First-principles data

Sc$_{2}$SSeH$_{2}$ [P$\bar{3}$m1]
functional: GW (G0W0 from HSE06)
theoretical E$_{gap}$: 2.35 eV

L12 Fe3Pt [Pm-3m], +2.4% biaxial strain in the (110) plane, other dimensions held
functional: MACE-MPA-0 (machine-learned potential)
lowest zone-center optical phonon frequency (negative if imaginary): 114.2 1/cm

BaPbZr$_{2}$O$_{6}$ [Imm2]
functional: SevenNet-l3i5+D3(BJ) (machine-learned potential)
heat of formation: -2.90 eV per atom

Nb$_{2}$Co [I4/mcm], ε$_{biax}$ = +3% in the (110) plane
functional: WC
DOS within ~0.2 eV of E$_{F}$: 0.920 states/eV per atom

Hf$_{3}$In [Pm$\bar{3}$n], using the Ta$_{3}$In cell parameters
functional: MS-PBEl
DOS within ~0.2 eV of E$_{F}$: 0.822 states/eV per atom

WAlC$_{2}$ [P3m1]
functional: optB88-vdW
atomic volume: 12.8 Å³ per atom

ordered Sc$_{0.5}$In$_{0.5}$N [Cmmm]
functional: PBEsol
atomic volume: 11.9 Å³ per atom

Ca2LaTaO6 [C2/m]
functional: HSE06
theoretical E$_{gap}$: 4.96 eV

InGa3P4 [P3m1]
functional: HSE06
atomic volume: 21.7 Å³ per atom

ZnO [F$\bar{4}$3m], -2.4% uniaxial deformation along [001]
functional: r2SCAN
atomic volume: 11.8 Å³ per atom
expt.: unstrained ZnO (P63mc): volume = 11.90 Å³/atom (293 K, diffraction)

Co$_{2}$HfGa [P4/mmm], ε$_{biax}$ = +3% in the (001) plane
functional: BLYP
net spin moment: 0.11 Bohr magnetons per atom
expt.: unstrained Co2HfGa (Heusler): saturation moment per atom = 0.15 μB

YbMn$_{2}$Sb$_{2}$ [P$\bar{3}$m1]
functional: r2SCAN
atomic volume: 25.6 Å³ per atom
expt.: volume = 26.35 Å³/atom (diffraction)

MgHfN2 [R-3m]
functional: GAM
lowest zone-center optical phonon frequency (negative if imaginary): 108.0 1/cm

LaYPt$_{2}$ [Amm2], ε$_{biax}$ = -0.8% in the (001) plane
functional: r2SCAN
longest Y–neighbour distance in the first coordination sphere: 3.101 angstrom
lattice strain perpendicular to the (001) planes: 0.886 %

PbZnS2 [Pmn21]
functional: rVV10
Hill shear modulus: 10.42 GPa
VRH Young's modulus: 27.46 GPa
Poisson's ratio (Voigt–Reuss–Hill average): 0.318

BeMgZn$_{2}$S$_{4}$ [P$\bar{4}$2m]
functional: PBEsol
compression modulus: 77 GPa

rhombohedral Bi$_{2}$Se$_{3}$, -3% uniaxial deformation along [0001]
functional: LDA
lowest zone-center optical phonon frequency (negative if imaginary): 48.53 1/cm

MgMoN$_{2}$ [P6$_{3}$/mmc], -1% uniaxial deformation along [0001]
functional: TM
theoretical E$_{gap}$: 0.72 eV

RbBa2O6At [R-3]
functional: r2SCAN
static ε$_{r}$: 12.0

Li$_{2}$SnGeSe$_{3}$S [Cm]
functional: HSE06
theoretical E$_{gap}$: 2.23 eV

PbHfO$_{3}$ [R3m]
functional: PBEsol
atomic volume: 14.1 Å³ per atom
expt.: PbHfO3 (Pbam): volume = 14.12 Å³/atom (diffraction)

VZrCN [P4/nmm]
functional: PBEsol+DMFT
largest persistent d-electron local moment in the paramagnet: 0.243 μ_B
highest instantaneous on-site magnetic moment of the d electrons: 1.781 μ_B
quasiparticle mass enhancement factor m*/m$_{b}$: 1.254

Cu2ZrAs2 [P-3m1]
functional: PET-OMAD-S (machine-learned potential)
lowest zone-center optical phonon frequency (negative if imaginary): 75.96 1/cm

MgRuNi$_{2}$C [P4/mmm]
functional: SCAN
DOS within ~0.2 eV of E$_{F}$: 0.271 states/eV per atom

Sc$_{3}$InGaN$_{5}$ [Imm2]
functional: PBEsol
remark: without LO-TO splitting
highest phonon wavenumber at q = 0 (without LO–TO splitting): 642 1/cm

Ca$_{2}$IrGaN [P4/mmm]
functional: HSE06
DOS within ~0.2 eV of E$_{F}$: 0.416 states/eV per atom
Hill shear modulus: 44.80 GPa
VRH Young's modulus: 114.5 GPa
elastic constant C$_{11}$: 132.2 GPa
elastic constant C$_{12}$: 12.75 GPa
elastic constant C$_{13}$: 51.63 GPa

Ni2CuSn [I4/mmm]
functional: PET-OMat-S (machine-learned potential)
remark: without LO-TO splitting
highest phonon wavenumber at q = 0 (without LO–TO splitting): 236 1/cm

delafossite CuGaO$_{2}$ [R$\bar{3}$m]
functional: r2SCAN
static ε$_{r}$: 9.8

Sn5GeSi3C [Cm], -1.5% biaxial strain in the (001) plane
functional: r2SCAN
longest Si–neighbour distance in the first coordination sphere: 2.621 angstrom
lattice strain perpendicular to the (001) planes: 1.175 %

HfV2N [P4/nmm]
functional: OFR2
heat of formation: -1.01 eV per atom

BaRhAsO$_{6}$ [P312]
functional: HSE06
largest local spin magnetic moment μ$_{spin}$: 1.023 μ_B

Zr$_{4}$HfRu [P4/mmm]
functional: r2SCAN
theoretical density: 8.464 g cm⁻³
mean NN distance: 2.989 angstrom
a-axis length: 3.263 angstrom
lattice parameter c: 11.88 angstrom
mean first-shell distance ⟨R⟩ for the Zr site: 3.141 angstrom